Calculated properties

At the HSE06 hybrid DFT level, Bi6ZnO8(SO4)2 (space group C2, No. 5) shows an ion-clamped dielectric constant of 4.13, a refractive index (RI) of 2.03, an optical birefringence of 0.166, a below-gap reflectance of 0.116 and an electronic polarisability of 44.0 Å³ per formula unit.

At the r²SCAN and r²SCAN+rVV10 level, MgMoO4 (space group C2/c, No. 15) shows an ion-clamped dielectric constant of 3.84, an ionic dielectric constant of 6.59, a refractive index (RI) of 1.96, an optical birefringence of 0.175, a below-gap reflectance of 0.105 and an electronic polarisability of 8.09 Å³ per formula unit. As measured, MgMoO4 (C2/m) has a refractive index of 1.83 (powder, at 589 nm, middle principal value, grain immersion in white light).

According to HSE06 hybrid DFT, PtS2 (space group R-3m, No. 166) has an ion-clamped dielectric constant of 10.3, a refractive index (RI) of 3.21, an optical birefringence of 1.267, a below-gap reflectance of 0.276 and an electronic polarisability of 10.8 Å³ per formula unit.

According to HSE06 hybrid DFT, TaFeRuAl (space group F-43m) has an ion-clamped dielectric constant of 19.8, a refractive index (RI) of 4.45, an optical birefringence of 0.000, a below-gap reflectance of 0.401 and an electronic polarisability of 11.2 Å³ per formula unit.